First-principles data

When Fe3Ni3Se4 (space group Cm) is calculated with PET-OMat-S (machine-learned potential), the GH is 24.33 GPa and the E_Hill is 66.37 GPa.

We ran SevenNet-0 (machine-learned potential) on cobalt monogermanide (CoGe) (space group Pm-3m, #221) and found that its GH is 18.98 GPa, its E_Hill is 55.04 GPa and its total-energy difference E − E_P213 is 180.5 meV per atom.

We ran MACE-MPA-0 (machine-learned potential) on PtAu (space group P-6m2) and found that its GH is 37.56 GPa, its E_Hill is 105.6 GPa and its total energy with respect to the CuPt structure type is 21.32 meV per atom.

We ran PBEsol on HgTe (space group F-43m) and found that its GH is 13.92 GPa, its E_Hill is 37.59 GPa, its elastic stiffness coefficient c11 is 52.23 GPa, its elastic stiffness coefficient c12 is 36.74 GPa, its elastic stiffness coefficient c44 is 20.59 GPa and its Hill-averaged Poisson ratio is 0.350. Experimentally, HgTe (F-43m) has a shear modulus of 14.6 GPa (290 K, Hill average from single-crystal stiffnesses), a Young's modulus of 39.4 GPa (290 K, Hill average from single-crystal stiffnesses), a C11 of 54.8 GPa (zincblende, 290 K), a C12 of 41.5 GPa, a C44 of 20.4 GPa (single crystal, 290 K) and a Poisson's ratio of 0.35 (290 K, Hill average from single-crystal stiffnesses).

We ran PET-OMat-S (machine-learned potential) on In3PAsSb (space group Cm, #8) and found that its GH is 23.41 GPa and its E_Hill is 59.87 GPa.

When AlBNSb (space group P-6m2, #187) is calculated with PBE+D3(BJ), the GH is 31.52 GPa, the E_Hill is 82.20 GPa, the elastic stiffness coefficient c11 is 306.9 GPa, the elastic stiffness coefficient c12 is 134.0 GPa, the elastic stiffness coefficient c13 is 6.86 GPa and the elastic stiffness coefficient c33 is 38.38 GPa.

We ran SevenNet-0 (machine-learned potential) on Ta5NbN6 (space group P-6, #174) and found that its GH is 81.47 GPa, its E_Hill is 224.1 GPa, its elastic stiffness coefficient c11 is 353.2 GPa, its elastic stiffness coefficient c12 is 254.2 GPa, its elastic stiffness coefficient c13 is 241.9 GPa and its elastic stiffness coefficient c33 is 558.6 GPa.

We ran PBE on willemite-II silicon nitride (space group I-43d, #220) and found that its GH is 149.5 GPa, its E_Hill is 374.0 GPa and its total-energy difference E − E_P63/m is 99.05 meV per atom. Experiment gives Si3N4 (phase not stated) a Young's modulus of 304 GPa (300 K). Experiment gives Si3N4 (β, P63/m) a shear modulus of 123 GPa.

We ran PET-OMat-S (machine-learned potential) on Nb3V2N5 (space group Amm2, #38) and found that its GH is 219.5 GPa and its E_Hill is 535.4 GPa.

When cadmium sulfide (CdS) (space group P63mc, #186) (keeping the CdSe lattice) is calculated with PET-OMAD-S (machine-learned potential), the GH is 19.19 GPa, the E_Hill is 48.11 GPa, the elastic stiffness coefficient c11 is 59.34 GPa, the elastic stiffness coefficient c12 is 21.51 GPa, the elastic stiffness coefficient c13 is 16.36 GPa and the elastic stiffness coefficient c33 is 65.28 GPa. Experimentally, unstrained CdS (P63mc) has a Young's modulus of 45 GPa, a C11 of 85.6 GPa, a C13 of 47.3 GPa and a C33 of 93.7 GPa (300 K). Experimentally, unstrained CdS (hexagonal, P63mc) has a shear modulus of 15 GPa (polycrystal, 293 K) and a C12 of 58.1 GPa (single crystal, constant electric field).

When Ba3Cu2As4 (space group C2/m) is calculated with PET-OMat-S (machine-learned potential), the GH is 23.76 GPa, the E_Hill is 59.04 GPa, the Hill-averaged Poisson ratio is 0.243, the vL (polycrystal) is 3.555 km s⁻¹, the polycrystalline shear wave velocity is 2.072 km s⁻¹ and the Debye temperature from elastic constants is 225.4 K.

When InGaAlP3 (space group P3m1, #156) is calculated with SevenNet-l3i5 (machine-learned potential), the GH is 35.95 GPa, the E_Hill is 90.80 GPa, the elastic stiffness coefficient c11 is 114.8 GPa, the elastic stiffness coefficient c12 is 37.61 GPa, the elastic stiffness coefficient c13 is 33.40 GPa and the elastic stiffness coefficient c33 is 137.6 GPa.

When LuSc2F9 (space group Cmmm, #65) is calculated with PET-MAD-S 1.6 (machine-learned potential), the GH is 37.67 GPa, the E_Hill is 99.00 GPa, the Hill-averaged Poisson ratio is 0.314, the vL (polycrystal) is 6.313 km s⁻¹, the polycrystalline shear wave velocity is 3.288 km s⁻¹ and the Debye temperature from elastic constants is 423.4 K.

We ran SevenNet-l3i5 (machine-learned potential) on VFe3N (space group Pm-3m) and found that its GH is 53.77 GPa, its E_Hill is 144.2 GPa, its elastic stiffness coefficient c11 is 223.6 GPa, its elastic stiffness coefficient c12 is 115.2 GPa, its elastic stiffness coefficient c44 is 53.46 GPa and its Hill-averaged Poisson ratio is 0.341.

We ran r²SCAN+D3(BJ) on lithium arsenide (Li3As) (space group Fm-3m, #225) and found that its GH is 38.75 GPa, its E_Hill is 89.62 GPa, its elastic stiffness coefficient c11 is 66.59 GPa, its elastic stiffness coefficient c12 is 31.89 GPa and its elastic stiffness coefficient c44 is 65.81 GPa.

We ran rev-vdW-DF2 on B2NP (space group P-6m2, #187) and found that its GH is 43.71 GPa, its E_Hill is 113.1 GPa, its elastic stiffness coefficient c11 is 438.1 GPa, its elastic stiffness coefficient c12 is 229.1 GPa, its elastic stiffness coefficient c13 is 0.25 GPa and its elastic stiffness coefficient c33 is 33.18 GPa.

We ran PET-MAD-S 1.6 (machine-learned potential) on Na2In2S3 (space group C2/m) and found that its GH is 16.49 GPa and its E_Hill is 42.35 GPa.

When WNbMo2 (space group Fm-3m, #225) is calculated with MACE-MPA-0 (machine-learned potential), the GH is 122.5 GPa, the E_Hill is 325.6 GPa, the elastic stiffness coefficient c11 is 570.5 GPa, the elastic stiffness coefficient c12 is 190.7 GPa, the elastic stiffness coefficient c44 is 90.65 GPa and the Hill-averaged Poisson ratio is 0.329.

We ran PET-OMat-S (machine-learned potential) on WTi3Si4 (space group Pm, #6) and found that its GH is 96.69 GPa and its E_Hill is 242.3 GPa.

We ran EAM (force field) on zirconium (Zr) (space group Fm-3m, #225) and found that its GH is 27.69 GPa, its E_Hill is 75.39 GPa, its elastic stiffness coefficient c11 is 107.7 GPa, its elastic stiffness coefficient c12 is 81.94 GPa, its elastic stiffness coefficient c44 is 45.98 GPa and its Hill-averaged Poisson ratio is 0.361. Experiment gives Zr (P63/mmc) a shear modulus of 35.9 GPa and a Poisson's ratio of 0.35 (298 K, grade 702, commercial purity). Experiment gives Zr (hcp, P63/mmc) a Young's modulus of 94.5 GPa (average).

We ran PET-OMat-S (machine-learned potential) on In3GaAs4 (space group Amm2, #38) and found that its GH is 26.59 GPa, its E_Hill is 67.81 GPa, its Hill-averaged Poisson ratio is 0.275, its empirically predicted hardness HV is 4.015 GPa, its vL (polycrystal) is 4.038 km s⁻¹ and its polycrystalline shear wave velocity is 2.249 km s⁻¹.

We ran PET-OMat-S (machine-learned potential) on SbO (space group Pm-3m, #221) and found that its GH is 36.45 GPa, its E_Hill is 98.30 GPa, its elastic stiffness coefficient c11 is 207.8 GPa, its elastic stiffness coefficient c12 is 58.10 GPa, its elastic stiffness coefficient c44 is 21.50 GPa and its Hill-averaged Poisson ratio is 0.348.

When Sn5C3 (space group P-43m, #215) is calculated with MACE-MPA-0 (machine-learned potential), the GH is 31.29 GPa, the E_Hill is 85.24 GPa, the elastic stiffness coefficient c11 is 129.6 GPa, the elastic stiffness coefficient c12 is 89.91 GPa, the elastic stiffness coefficient c44 is 42.47 GPa and the Hill-averaged Poisson ratio is 0.362.

When TiSiC2 (space group R3m, #160) is calculated with PET-OMAD-S (machine-learned potential), the GH is 69.55 GPa, the E_Hill is 184.8 GPa, the elastic stiffness coefficient c11 is 319.5 GPa, the elastic stiffness coefficient c12 is 105.4 GPa, the elastic stiffness coefficient c13 is 105.4 GPa and the elastic stiffness coefficient c33 is 346.2 GPa.

We ran PBEsol on In3AlN4 (space group R3m, #160) (keeping the In3GaN4 lattice) and found that its GH is 60.31 GPa, its E_Hill is 157.6 GPa, its elastic stiffness coefficient c11 is 228.6 GPa, its elastic stiffness coefficient c12 is 91.06 GPa, its elastic stiffness coefficient c13 is 76.79 GPa and its elastic stiffness coefficient c33 is 276.2 GPa.

When Ga2AsBi (space group P-4m2, #115) (keeping the Ga2AsSb lattice) is calculated with PBEsol (remark: doubtful), the GH is 24.21 GPa, the E_Hill is 64.72 GPa, the elastic stiffness coefficient c11 is 99.01 GPa, the elastic stiffness coefficient c12 is 46.86 GPa, the elastic stiffness coefficient c13 is 52.21 GPa and the elastic stiffness coefficient c33 is 93.61 GPa.

When Zn5S4Te (space group R3m) is calculated with PET-OMAD-S+D3(BJ) (machine-learned potential), the GH is 29.51 GPa, the E_Hill is 77.95 GPa, the elastic stiffness coefficient c11 is 118.7 GPa, the elastic stiffness coefficient c12 is 52.07 GPa, the elastic stiffness coefficient c13 is 44.21 GPa and the elastic stiffness coefficient c33 is 133.8 GPa.

We ran SevenNet-l3i5 (machine-learned potential) on ScY2AlO6 (space group R3) and found that its GH is 68.46 GPa, its E_Hill is 179.2 GPa, its elastic stiffness coefficient c11 is 284.9 GPa, its elastic stiffness coefficient c12 is 140.3 GPa, its elastic stiffness coefficient c13 is 102.6 GPa and its elastic stiffness coefficient c33 is 190.4 GPa.

We ran PET-OMat-S (machine-learned potential) on Ga2AlBAs4 (space group R3m, #160) and found that its GH is 42.61 GPa, its E_Hill is 106.1 GPa, its elastic stiffness coefficient c11 is 125.4 GPa, its elastic stiffness coefficient c12 is 41.01 GPa, its elastic stiffness coefficient c13 is 33.91 GPa and its elastic stiffness coefficient c33 is 156.5 GPa.

We ran MACE-MPA-0 (machine-learned potential) on Sn2Ge5C (space group P3m1, #156) and found that its GH is 24.54 GPa, its E_Hill is 64.02 GPa, its elastic stiffness coefficient c11 is 87.32 GPa, its elastic stiffness coefficient c12 is 36.56 GPa, its elastic stiffness coefficient c13 is 33.55 GPa and its elastic stiffness coefficient c33 is 110.5 GPa.

When Sn2TeSe (space group P4/mmm) (on the lattice of Pb2TeSe) is calculated with rev-vdW-DF2, the GH is 24.58 GPa, the E_Hill is 59.34 GPa, the elastic stiffness coefficient c11 is 64.84 GPa, the elastic stiffness coefficient c12 is 32.47 GPa, the elastic stiffness coefficient c13 is 3.63 GPa and the elastic stiffness coefficient c33 is 94.57 GPa.

When In3Ga2AlN6 (space group Cm, #8) is calculated with MACE-MPA-0 (machine-learned potential), the GH is 66.10 GPa and the E_Hill is 168.8 GPa.